Calculated properties

Sr2PtPd3As4 in Cm, +2.4% (001) biaxial strain | DFT (PBE) | lattice constant a: 11.44 Å | cell parameter along the b axis: 4.583 Å | unit cell dimension c: 8.913 Å | crystal density: 7.718 g/cc | mean nearest-neighbor separation: 2.693 Å | distance from platinum to the closest atom in its first coordination shell: 2.514 Å
rock-salt CaO in Fm-3m, +1% (001) biaxial strain | r2SCAN+D3(BJ)-ATM | cell volume per atom: 13.8 Å³ per atom; vs experimental value: unstrained CaO (Fm-3m): volume 13.92 Å³/atom (300 K, diffraction)
InBN2 in P3m1 | DFT (PBEsol) | crystal density: 6.143 g/cc | mean nearest-neighbor separation: 1.702 Å | lattice constant a: 3.040 Å | unit cell dimension c: 5.189 Å | ⟨d⟩ from the B site to its 4 NNs: 1.739 Å
YbGePBr in R3m | rev-vdW-DF2 (remark: 4f levels left out) | calculated Eg (direct): 1.140 eV
Sb4SeTe5 in R-3m, -0.75% (001) biaxial strain | PBE+D3(BJ) | strain along the (001) plane normal: 0.732 %
Mg2SnZn2O5 in R3m | MACE-MPA-0 (machine-learned potential) | cell volume per atom: 13.5 Å³ per atom
W2SSe3 in P3m1 | DFT (PBE) (remark: doubtful: it includes the strain energy of another functional's geometry) | formation enthalpy: -0.60 eV/atom
Ge2As2Te5 in P-3m1 | DFT-LDA | calculated Eg (direct): 0.225 eV
Zr2CN in P-1 | DFT (PBEsol) | D(E) averaged from about 0.4 eV below to about 0.4 eV above EF: 0.257 states/eV per atom
CoCuSi2As2 in R3m | DFT (PBEsol) | cell volume per atom: 15.1 Å³ per atom
B2 CuPd in Pm-3m | DFT (PBE) | crystal density: 10.30 g/cc | mean nearest-neighbor separation: 2.611 Å | lattice constant a: 3.015 Å | ⟨d⟩ from the Cu site to its 8 NNs: 2.611 Å; vs experimental value: a = 2.978 Å (polycrystal, X-ray diffraction)
Ru3Co in Imm2, under uniaxial strain of +1.5% in the [010] direction | DFT (PBEsol) | lattice constant a: 2.653 Å | cell parameter along the b axis: 8.441 Å | unit cell dimension c: 4.532 Å | crystal density: 11.85 g/cc | mean nearest-neighbor separation: 2.583 Å | distance from cobalt to the closest atom in its first coordination shell: 2.580 Å
MgPbSn2O6 in R3 | mBJ | me*: 0.86 mₑ
Hf4SiC in Imma | DFT (PBE) | calculated VBM–CBM gap: 0.00 eV
Zn2PBr in R3m | PBE+D3(BJ) | minimum optical phonon frequency ω_min at the Γ point (imaginary modes negative): 48.79 cm⁻¹
Ni3Sn4 in C2/m, pressure: 6 GPa | DFT-LDA | calculated VBM–CBM gap: 0.00 eV; vs experimental value: Ni3Sn4 (C2/m) at ambient pressure: band gap 0 eV (metallic, no gap)
WMoN2 in Pmm2, uniaxial ε_[010] = +1.5%, ε⊥ = 0 | r2SCAN meta-GGA | minimum optical phonon frequency ω_min at the Γ point (imaginary modes negative): 86.72 cm⁻¹
CoMnP in P-62m, starting from the P-62m structure | r2SCAN meta-GGA | net magnetization: 1.07 μ_B/atom; vs experimental value: CoMnP (Pnma): net moment 1.01 μB/atom (from the magnetisation)
MnCoPd3Ni3 in P4mm, under uniaxial strain of -1% in the [001] direction | DFT (PBE) | average lateral strain: 0.393 %
Na2CoC2O6 in P-1 | PBE+U | net magnetization: 0.00 μ_B/atom
Na3VO4 in I-42m, +2.4% (001) biaxial strain | DFT (PBEsol) | elastic strain energy: 2.341 meV/atom | average in-plane normal stress (+ tensile, − compressive): 1.086 GPa
CoPt2RuSi4 in Pm | DFT (PBEsol) | cell volume per atom: 13.6 Å³ per atom
NaCl-type BaTe, under uniaxial strain of +3.6% in the [001] direction | DFT-LDA | calculated Eg (direct): 1.683 eV
Cd4HfSnO8 in P2/m, pressure: 2.5 GPa | HSE06@PBE | calculated VBM–CBM gap: 2.46 eV
VNiSi in F-43m | DFT (PBEsol) (remark: without LO-TO splitting) | highest Γ-point phonon frequency: 338 cm⁻¹
GeSi3O8 in Cmmm, under uniaxial strain of -1.5% in the [010] direction | HSE06+D3(BJ) | calculated Eg (direct): 5.745 eV
α-Pd3Mg in I4/mmm | r2SCAN+SOC | D(E) averaged from about 0.2 eV below to about 0.2 eV above EF: 0.797 states/eV per atom
Sc3RuC4 in Immm, -2% biaxial strain in the (001) plane | PET-MAD-S 1.6 (machine-learned potential) | cell volume per atom: 11.2 Å³ per atom; vs experimental value: unstrained Sc3RuC4 (Immm): volume 11.51 Å³/atom (293 K, diffraction)
B2 NiSi in Pm-3m | r2SCAN meta-GGA | cell volume per atom: 11.0 Å³ per atom; vs experimental value: NiSi (Pnma): volume 12.15 Å³/atom (diffraction)
C in Fd-3m, -2% (001) biaxial strain | GW (G₀W₀@PBE) | calculated VBM–CBM gap: 5.31 eV; vs experimental value: unstrained C (diamond, Fd-3m): band gap 5.5 eV (300 K)
In2AlNAs2 in P3m1, at 4.5 GPa | r2SCAN+rVV10 | D(E) averaged from about 0.2 eV below to about 0.2 eV above EF: 0.118 states/eV per atom
Mg2TiGeO6 in R3, +1.6% (0001) biaxial strain | DFT (PBE) | calculated VBM–CBM gap: 3.02 eV